Simulation summary

| compound | space group | case | theory | result | experimental value |
|---|---|---|---|---|---|
| Sr2Zn3CdO6 | C2 | - | PBEsol | calculated band gap 0.9 eV | - |
| zinc-blende ZnSe | F-43m | -1.5% uniaxial strain along [001] | LDA | V/N 22 Å3/atom | unstrained ZnSe (F-43m): volume 22.76 Å³/atom (diffraction) |